First-principles data

Si: the Si(001) surface with 1 C, 2 Cl and 1 Si added, structure 68f52f by PBEsol => E − E_start -2.54 eV
ZnO (zinc monoxide) in P4₂/mnm by HSE06 => cell volume per atom 12 Å³/atom; vs measured: ZnO (P63mc): volume 11.90 Å³/atom (298 K, diffraction)
SrPbSnF₆ in P1̄ by r2SCAN+rVV10 => cell volume per atom 17 Å³/atom
Al₄GeAs₄O₁₈ in Cmm2, neutral oxygen vacancy, O-rich growth conditions by r2SCAN => defect formation energy 3.6 eV
Zr₂Ta₃Si₄ (100) surface in P2₁/c by r2SCAN+rVV10 => surface energy σ 2.2 J m-2
SiO2: α-quartz with 1 Ge and 3 O added, and 1 Si removed, structure 1c50db by r2SCAN => E − E_start -0.74 eV
Ni2TaAl in Fm-3m by r2SCAN => calculated density 10.34 g/cm3, E_compound − E_competing phases 8 meV/atom, cohesive energy per atom 5.69 eV/atom, electronic density of states at the Fermi level N(E_F) 0.51 per eV per atom
NiThN₂ in P4/mmm, neutral nitrogen vacancy, N-rich growth conditions by r2SCAN => defect formation energy 0.7 eV